Computed values

Within MACE-MPA-0+D3(BJ) (machine-learned potential), monoclinic NbCuO3 (space group C2/m, monoclinic) is found to have a volume of 13.8 A^3/atom. In experiments on it, the volume is 13.54 Å³/atom (diffraction). cubic Ru2AlSc (space group Fm-3m, cubic) was studied in HSE (remark: doubtful: it includes the strain energy of another functional's geometry), where its ΔH_mix relative to ScRu (Pm-3m) and AlRu (Pm-3m) equals 58.61 meV/atom. Within r²SCAN, Ag4CdN2 (space group R-3m) is found to have a volume of 16.8 A^3/atom. Within PET-OMat-S+D3(BJ) (machine-learned potential), monoclinic ZnNaRbS2 (space group C2/c, monoclinic) (under +3.6% shear between [010] and [100]) is found to have an E_strain of 1.472 meV/atom and a shear stress τ of 0.529 GPa. Within DFT-LDA, tetragonal Cu3Fe (space group P4/mmm, tetragonal) is found to have an average DOS within approximately ±0.4 eV of the Fermi level of 1.093 states/eV per atom and a largest local spin magnetic moment μ_spin of 2.445 Bohr magnetons. trigonal Pb3SnCs4Sb4 (space group P3m1, trigonal) was studied in HSE, where its theoretical bandgap energy equals 0.65 eV. rhombohedral Tl2MgO2 (space group R-3m, rhombohedral) was studied in DFT-LDA, where its hole effective mass (harmonic mean over directions) equals 0.578 m₀. AgGaAl5 (space group P4/mmm) was studied in MACE-MPA-0 (machine-learned potential), where its volume equals 18.0 A^3/atom. AlBAs2 (space group R3m) (-2% biaxial strain in the (0001) plane) was studied in GGA-PBEsol, where its a-axis lattice constant equals 3.604 Å, its cell length c equals 18.77 Å, its mass per unit volume equals 4.428 g/cm3, its mean nearest-neighbour (NN) spacing equals 2.164 Å, its d_min(Al–first shell) equals 2.339 Å and its distance from Al to its farthest first-shell neighbor equals 2.468 Å. tetragonal SnLaMg (space group P4/nmm, tetragonal) was studied in GGA-PBEsol, where its room-temperature resistivity equals 66.5 micro-ohm cm. rhombohedral SnGe3O6 (space group R3, rhombohedral) was studied in r²SCAN+rVV10, where its theoretical smallest valence-to-conduction band gap at the same k-point equals 3.586 eV. tetragonal lithium thioindate (space group P-4m2, tetragonal) was studied in PBEsol+D3(BJ), where its hole effective mass (harmonic mean over directions) equals 0.543 m₀.